Computed values

Compound & Symmetry & Theory & Remark & Formation energy [eV/atom] & measured \\
\hline
wurtzite CdSe & P63mc & PBEsol & - & -0.56 & formation enthalpy -136.1 kJ/mol (298 K) \\
LiLuO2 & I41/amd & r2SCAN & - & -3.22 & - \\
Al4CuPt & I422 & r2SCAN & - & -0.46 & - \\
AlCu2Ti & Fm-3m & PET-OMAD-S (machine-learned potential) & - & -0.32 & - \\
LaIrSi3 & I4mm & MACE-MPA-0 (machine-learned potential) & - & -0.87 & - \\
AlGa2PSb2 & I-4m2 & PBEsol & - & -0.14 & - \\
SnAuAg & R3m & PET-MAD-S 1.6 (machine-learned potential) & - & 0.09 & - \\
CuRh & Pmmn & PBEsol & - & 0.08 & - \\
xenotime-type LuPO4 & - & r2SCAN & doubtful: it includes the strain energy of another functional's geometry & -3.31 & formation enthalpy -1956 kJ/mol, or -3.378 eV/atom (powder, 298.15 K, oxide-melt solution calorimetry) \\
Ca2ZnP2 & I4/mmm & PBEsol+D3(BJ) & - & -0.82 & - \\
SnGeSSe & R3m & optB88-vdW & - & -0.45 & - \\
Rb6TeSe2 & Immm & PBEsol & - & -1.03 & - \\